Pd₂Ni₂Al (space group I4/mmm, no. 139) by r²SCAN -> volume 12.9 Å³/atom
TiPt₂S₆ (space group R3̄, no. 148), pressure: 6 GPa by rev-vdW-DF2 -> volume 17.0 Å³/atom
CaMgC₂N₄ (space group R3̄m, no. 166) by PET-OMat-S (machine-learned potential) -> volume 13.0 Å³/atom
RbAgSiCl₆ (space group P312, no. 149), pressure: 1 GPa by r²SCAN -> volume 27.7 Å³/atom
Cd8SeTe7 (space group Fmm2) by r²SCAN -> volume 34.4 Å³/atom
PbSn4S2Te3 (space group I4/mmm) by HSEsol -> volume 28.9 Å³/atom
stillwellite-type PbBPO₅ by PET-OMat-S (machine-learned potential) -> volume 12.3 Å³/atom; vs observed: volume = 11.55 Å³/atom (diffraction)
Li₂SnF₆ (space group P312, no. 149) by r²SCAN -> volume 11.1 Å³/atom
Mg₄La₂PtCd (space group Amm2, no. 38) by GGA-PBEsol -> volume 24.3 Å³/atom
Ag₃I₂ClBr₆ (space group C2/m, no. 12) by GGA-PBEsol -> volume 29.0 Å³/atom
Co₃Sn₄ (space group R3̄m, no. 166) by SevenNet-l3i5 (machine-learned potential) -> volume 17.6 Å³/atom
MgFe₃O₄ (space group Pm3̄m, no. 221), parallel spin alignment by r²SCAN -> volume 9.7 Å³/atom
ZrZnPbAl (space group Pmmm, no. 47) by r²SCAN -> volume 19.6 Å³/atom
Mg₆RhPt₅ (space group Cmmm, no. 65), -1.5% [010] uniaxial strain by r²SCAN -> volume 15.2 Å³/atom
Ta2VWN4 (space group P3m1), -1.2% biaxial strain in the (0001) plane by PET-OMat-S (machine-learned potential) -> volume 10.0 Å³/atom
In4GaP3As2 (space group Imm2) by r²SCAN -> volume 25.6 Å³/atom